Computed values

| crystal | space group | case | functional | calculated band gap [eV] | observed |
|---|---|---|---|---|---|
| SnGeS4 | I41/a, No. 88 | - | GW (G0W0@PBEsol) | 2.01 | - |
| caesium iodide (CsI) | - | thin film exposing the (001) face, about 12 Å thick, with Ag for the outermost Cs | HSE06@PBE | 1.85 | - |
| AlGaN2 | Pmn21, No. 31 | (1 0 0) face, 6.3 Å film | GLLB-SC | 4.58 | - |
| ε-InSe | P-6m2 | sheet, 1 layer | LDA | 1.53 | InSe (P-6m2): optical gap 1.9 eV (film, 2 layers, 300 K, photoluminescence) |
| Cd3Se2Te | P63mc, No. 186 | (10-10) face, 7.6 Å film | HSE06@PBE | 1.76 | - |
| orthorhombic calcium dichloride | Pnnm, No. 58 | - | HSE06 | 6.98 | band gap 10.5 eV (single crystal, XPS and quantum yield) |
| SrBaSi4 | C2221, No. 20 | (1 1 0) face, 20.0 Å film | HSE06 | 0.28 | - |
| ZrHfSe2Te2 | Pm, No. 6 | ultrathin sheet, 1 layer | optB88-vdW | 0.00 | - |